r2SCAN predicts that CdInPSe (R3m, No. 160) (-4.5% axial strain along [0001] at fixed cross-section) has an energy difference ΔE with respect to the unstrained lattice of 19.72 meV atom⁻¹ and a uniaxial stress (+ tensile, − compressive) of -5.079 GPa.

LAK gives B11 TiAu a mean atomic volume of 17.6 Å^3/atom. Measurements on TiAu (Pm-3m) find a volume of 17.23 Å³/atom (diffraction).